{"formula": "GeSi2", "sg": "C2/m", "xc": "DFT-PBEsol", "theoretical min. direct gap [eV]": 0.951}
{"formula": "PbTiCl6", "sg": "R3", "case": "+2% biaxial strain in the (0001) plane", "xc": "rev-vdW-DF2", "remark": "doubtful", "unit cell dimension c [Å]": 16.31, "out-of-plane strain ε_⊥ for the (0001) orientation [%]": -1.135}
{"formula": "Pb3ZrTi2O9", "sg": "P4mm", "case": "+1% uniaxial strain along [001]", "xc": "DFT (LDA)", "hole effective mass m_h* harmonically averaged over directions [m_e]": 0.479}
{"formula": "beta-quartz silica", "case": "at p = 4 GPa", "xc": "DFT-PBE", "average volume per atom [Å3/atom]": 13.8, "expt.": "SiO2 (P6222) at ambient pressure: volume = 13.23 Å³/atom (diffraction)"}
{"formula": "potassium hexafluorobismuthate (KBiF6)", "sg": "P42/mcm", "case": "at p = 4 GPa", "xc": "DFT-PBEsol", "average volume per atom [Å3/atom]": 15.6, "expt.": "KBiF6 (P-4c2) at ambient pressure: volume = 17.33 Å³/atom (diffraction)"}
{"formula": "In5P4As", "sg": "I-4", "xc": "PET-OMAD-S+D3(BJ) (machine-learned potential)", "K_0 [GPa]": 67}
{"formula": "AgIn4", "sg": "I4/mmm", "xc": "DFT-PBEsol", "electronic density of states near the Fermi level (within about 0.2 eV) [states/eV per atom]": 0.388}
{"formula": "Mg3S2Se", "sg": "I-4m2", "xc": "DFT (LDA)", "average volume per atom [Å3/atom]": 23.5}
{"formula": "NiAg2Hg", "sg": "C2/m", "case": "-0.8% biaxial strain in the (100) plane", "xc": "MACE-MPA-0 (machine-learned potential)", "strain energy [meV/atom]": 0.697, "mean biaxial stress (tension positive) [GPa]": -0.761}
{"formula": "YGaAl2N4", "sg": "P-42m", "case": "[001] axis strained uniaxially by -0.5%", "xc": "LAK", "theoretical min. direct gap [eV]": 3.445}
{"formula": "ScBiO2S", "sg": "I4mm", "xc": "DFT-PBE", "ΔH_f [eV/atom]": -1.88}
{"formula": "yttrium niobate (YNbO4)", "sg": "Cmmm", "xc": "DFT (LDA)", "effective mass of electrons [m_e]": 0.87}
{"formula": "In2Ga3AlP6", "sg": "Cm", "xc": "DFT-r2SCAN", "average volume per atom [Å3/atom]": 20.4}
{"formula": "CuAu-ordered Ga2AsSb", "sg": "P-4m2", "case": "+1% uniaxial strain along [001], other dimensions held", "xc": "DFT-PBE", "mean nearest-neighbor separation [Å]": 2.574, "shortest Sb–neighbor distance in the first coordination shell [Å]": 2.663, "longest center-to-vertex distance in the Sb coordination polyhedron [Å]": 2.663}
{"formula": "Sr3ScCrO6", "sg": "R-3c", "xc": "PBE+U", "average volume per atom [Å3/atom]": 13.9}
{"formula": "zinc oxide (ZnO)", "sg": "P63mc", "xc": "rigid-ion Morse (force field)", "K_0 [GPa]": 152, "expt.": "ZnO (hexagonal, P63mc): bulk modulus = 143 GPa (polycrystal, 293 K)"}